DFT results

Task: estimate the PBEsol result for chalcopyrite AlGaN₂.
Answer: volume per atom 10.9 Å3/atom

Task: estimate the LDA result for palladium ditelluride [P3̄m1].
Answer: volume per atom 23.5 Å3/atom
Experiment gives it a volume of 23.90 Å³/atom (113 K, diffraction).

Task: estimate the PBE result for Lu2VCrO6 [P4/mmm].
Answer: volume per atom 11.0 Å3/atom

Q: What does PET-OMat-S (machine-learned potential) give for Sn₄S₅TeSe₂ [Cm]?
A: The volume per atom is 26.5 Å3/atom.